First-principles data

- montebrasite (LiAl(PO4)(OH)): RPBE ΔH_f -2.17 eV/atom
- monoclinic thallium gallium selenide: vdW-DF3-opt2 (remark: it relaxed far from the starting structure) ΔH_f -0.54 eV/atom
- CeVO4 (I41/amd): GGA-PBE ΔH_f -2.98 eV/atom
- antifluorite dilithium selenide: GGA-PBEsol ΔH_f -1.26 eV/atom; vs experiment: formation enthalpy = -425.8 kJ/mol, or -1.471 eV/atom (electrochemistry and calorimetry)